| Crystal | Space group | System | Theory | Remark | Result | experiment |
|---|---|---|---|---|---|---|
| Tl2Se3(010) surface | C2/c, monoclinic | 9.4 Å film | HSE06 | - | theoretical smallest direct gap 1.534 eV | - |
| ordered Cd0.6Hg0.4Te | Imm2, orthorhombic | - | HSE06 | - | theoretical smallest direct gap 0.771 eV | - |
| Li4CuNCl2(010) surface | Immm, orthorhombic | 14.7 Å film | HSE06 | - | theoretical smallest direct gap 1.800 eV | - |
| HfSn3S5Se3 | Pm, monoclinic | isolated sheet, 2 layers | HISS | - | theoretical smallest direct gap 1.902 eV; hole eff. mass (directional harmonic avg.) 0.316 m₀ | - |
| MgNiO3 | Pnma | (100) surface, 5.1 Å film | HSEsol | - | theoretical smallest direct gap 1.537 eV | - |
| CuPS(010) surface | Pnma, orthorhombic | 3.5 Å film | HSE03 | - | theoretical smallest direct gap 1.773 eV | - |
| SnSi2Ge3(110) surface | C2/m, monoclinic | 7.9 Å film, hydrogen-capped | r2SCAN | - | theoretical smallest direct gap 1.344 eV | - |
| Li2TeF6(10-10) surface | P-31m, trigonal | 13.1 Å film | r2SCAN | - | theoretical smallest direct gap 4.671 eV | - |
| Rb2CuVS4(010) surface | Fddd, orthorhombic | 13.2 Å film | HSE06 | - | theoretical smallest direct gap 2.035 eV | - |
| CdGeTeO6(11-20) surface | P312, trigonal | 10.1 Å film | PBEsol | - | theoretical smallest direct gap 0.880 eV | - |
| AgMnO4 | P21/c, monoclinic | - | HSE06 | - | theoretical smallest direct gap 2.083 eV | - |
| SrRhBi | P21/m, monoclinic | - | HSE06 | doubtful | theoretical smallest direct gap 0.773 eV | - |
| Ba4As2O | I4mm | (100) surface, 12.6 Å film | N12-SX | - | theoretical smallest direct gap 0.382 eV | - |
| BaGaAl | P4/nmm | (100) surface, 4.4 Å film | N12-SX | - | theoretical smallest direct gap 0.503 eV | - |
| In2AlAs2Sb | Cm | (010) surface, 8.6 Å film | r2SCAN | - | theoretical smallest direct gap 1.452 eV | - |
| KBr3 | P-1, triclinic | - | N12-SX | - | theoretical smallest direct gap 2.358 eV | - |
| ScCuSnS3(110) surface | Cmc21, orthorhombic | 3.6 Å film | HSE12 | - | theoretical smallest direct gap 2.952 eV | - |
| RbIO3(100) surface | Pmn21, orthorhombic | 12.6 Å film | HSE06 | - | theoretical smallest direct gap 4.659 eV | bulk RbIO3 (R3m): optical gap 4.0 eV (at an unstated temperature) |
| KCaBr3(10-11) surface | R-3, rhombohedral | 12.5 Å film | HSE12 | - | theoretical smallest direct gap 5.596 eV | - |
| CsSnSbBr6(11-20) surface | P312, trigonal | 11.2 Å film | HSE06 | - | theoretical smallest direct gap 3.079 eV | - |
| Zn2In2O5 | R3m | (11-20) surface, 3.4 Å film | HSEsol+SOC | - | theoretical smallest direct gap 2.500 eV | - |
| CaAs | P-62m, hexagonal | - | HSE06 | - | theoretical smallest direct gap 1.593 eV | - |
| Al2S3 | C2/m, monoclinic | - | HSE06 | - | theoretical smallest direct gap 2.730 eV | Al2S3 (α, P61): band gap 4.1 eV (300 K) |
| SrCaGe | P4/nmm, tetragonal | - | r2SCAN | - | theoretical smallest direct gap 0.867 eV | - |
| CuSe2Cl | P21/c, monoclinic | isolated sheet, 1 layer | HSE06+D3(BJ) | - | theoretical smallest direct gap 2.035 eV; hole eff. mass (directional harmonic avg.) 0.758 m₀ | bulk CuSe2Cl (P21/c): optical gap 1.6 eV (single crystal, 298 K, spectral reflectance) |
| ordered In0.5Ga0.5Te | P-3m1, trigonal | isolated sheet, 3 layers | HISS | - | theoretical smallest direct gap 1.723 eV | - |
| Cu2SnSSe2(110) surface | Cmc21, orthorhombic | 11.8 Å film | HISS | - | theoretical smallest direct gap 1.292 eV | - |
| Na2HOBr(010) surface | P21/m, monoclinic | 7.4 Å film | HISS+SOC | - | theoretical smallest direct gap 5.726 eV | - |
| antiferroelectric KCN | - | - | HSE06 | - | theoretical smallest direct gap 7.200 eV | - |
| ordered GaP0.5As0.5 | - | film, in (110) orientation,, about 10 Å thick | LDA | - | theoretical smallest direct gap 0.550 eV | - |
| CaTlBr3 | P21/m, monoclinic | - | HISS+SOC | - | theoretical smallest direct gap 4.775 eV; hole eff. mass (directional harmonic avg.) 1.011 m₀ | - |
| AgZn2BO4(100) surface | I-42m, tetragonal | 11.8 Å film | HSE06 | - | theoretical smallest direct gap 2.137 eV | - |